crystal, space group, case, functional, cell volume per atom [Å³/atom], measured
Ru4GeSi3, R3, -4.5% biaxial strain in the (0001) plane, DFT (r2SCAN), 12.6, -
TaTi2C3, "Immm, orthorhombic", -, DFT-PBE, 10.6, -
Cd7S5Se2, "R3m, rhombohedral", (0001) plane strained biaxially by -3%, DFT-PBE, 26.2, -
Pb3ZrTi2O9, "Cmmm, orthorhombic", under 3 GPa, DFT-PBEsol, 12.6, -
ZrGeSi4N8, "R3m, rhombohedral", -, DFT (LDA), 9.3, -
Ag, -, -, DFT-PBE, 17.8, "volume = 17.05 Å³/atom (293 K, diffraction)"
GeBiSbTe4, P2, +2.4% biaxial strain in the (001) plane, SevenNet-l3i5 (machine-learned potential), 34.7, -
PbCdSeTe, "R3m, rhombohedral", -, DFT (LDA), 26.8, -
Ga3AsSb2, "I-4m2, tetragonal", (001) plane strained biaxially by +3%, DFT-PBEsol, 27.4, -
ordered Mg0.25Cd0.5Zn0.25O, "R3m, rhombohedral", -, DFT-PBEsol, 14.0, -
ordered Ta0.5Nb0.5P, "P4/mmm, tetragonal", -, DFT-PBE, 16.2, -
KNbO3, "Amm2, orthorhombic", Pm before optimization, MACE-MPA-0 (machine-learned potential), 13.7, volume = 12.94 Å³/atom (diffraction)